crystal  space group  system  expt.  functional  remark  ionisation energy [eV]
geikielite (MgTiO3)  R-3  (0001) slab, d_slab = 9.2 Å  -  DFT-r2SCAN  -  6.04
(001)-oriented orthorhombic BaCl2 surface  -  d_slab = 18.7 Å  -  DFT-r2SCAN  -  6.88
TiSn2S6  C2/m  two-dimensional crystal, 2 ML  -  DFT-PBEsol  -  6.42
FeAsCl  Pmn21  (010) surface, 22.9 Å film  -  DFT-r2SCAN  doubtful  5.13
(10-10)-oriented Ge3Si surface  P6_3mc  10.3 Å film with H-terminated surfaces  -  DFT (LDA)  -  4.47
(11-20)-oriented LiBaBi surface  P-6m2  d_slab = 12.1 Å  -  DFT-PBE  -  2.95
GaAlNP  P3m1  (11-20) surface, 3.5 Å film  -  PBEsol+D3  -  5.68
(11-20)-oriented Zn2SSe surface  R3m  d_slab = 7.8 Å  -  DFT-PBE  -  5.88
(010)-oriented Nb2Se3 surface  P2_1/m  d_slab = 5.2 Å  -  DFT-PBEsol  -  4.77
(11-20)-oriented Cd2ZnSeTe2 surface  P3m1  d_slab = 4.4 Å  -  HSE06@PBE  -  5.96
Sn4S5Se3  Pm  sheet, 1 layer  -  LAK  doubtful  6.50
(110)-oriented Li2ClF surface  P4/mmm  d_slab = 9.5 Å  -  r2SCAN+D3(BJ)  doubtful: the cells may differ in a second way, such as a distortion that only some of them made, so their differences needn't come from the stated change  8.04
(010)-oriented NaAgCo2O4 surface  C2/m  d_slab = 5.7 Å  -  DFT-PBE  doubtful: the cell isn't fully relaxed  3.50
(001)-oriented rocksalt NaCl surface  Fm-3m  d_slab = 14.0 Å  NaCl (Fm-3m): ionisation energy = 8.54 eV (photoelectric threshold)  SCAN  -  7.06
(010)-oriented Ga5As3Sb2 surface  Cm  d_slab = 8.4 Å  -  DFT-PBE  -  4.79
(010)-oriented MgZnO2 surface  Cm  d_slab = 4.9 Å  -  DFT-PBEsol  -  5.65
Hf2SSe3  P-3m1  sheet, 1 layer  -  PBE+D3(BJ)  -  5.61
MnVSi2  P21  (100) surface, 4.6 Å film  -  DFT-PBEsol  -  4.63
WMoSe4  Pmma  two-dimensional crystal, 3 ML  -  HSE06@PBE  -  5.06
γ-GaSe  R3m  two-dimensional crystal, 4 ML  GaSe (P-6m2): ionisation energy = 5.4 eV (ultraviolet photoemission in ultrahigh vacuum)  DFT (LDA)  doubtful  5.45
1T-HfSe2  P-3m1  two-dimensional crystal, 1-layer  -  DFT-PBE  -  5.75
GeP  C2/m  two-dimensional crystal, 1-layer  -  PBE+D3(BJ)  -  5.61
BiSbTe3  R3m  two-dimensional crystal, 2 ML  -  PBE+D3(BJ)  doubtful  4.78
(001)-oriented NiWO4 surface  P2/c  d_slab = 7.4 Å  -  DFT-HSE06  -  7.87
(100)-oriented Ga3NAs2 surface  Imm2  d_slab = 3.8 Å  -  DFT-PBE  -  5.44
(100)-oriented rutile GeO2 surface  -  d_slab = 4.5 Å  -  DFT-PBE  -  8.58
BeCl2  P-3m1  sheet, 4 layers  -  PBE+D3(BJ)  -  7.57
SnBiSbTe4  R-3m  two-dimensional crystal, 2 ML  -  rVV10  -  5.00
alpha-SnS  Pnma  (010) surface, 6.0 Å film  SnS (Pnma): ionisation energy = 4.71 eV (single crystal, 300 K, XPS)  DFT-PBE  -  5.15
(001)-oriented Ge-III surface  -  8.8 Å film with H-terminated surfaces  -  DFT-PBE  -  5.11
(110)-oriented GeSiO4 surface  C222_1  d_slab = 5.1 Å  -  PW91  -  8.48
W2S3Se  Cm  two-dimensional crystal, 2 ML  -  rev-vdW-DF2  -  5.14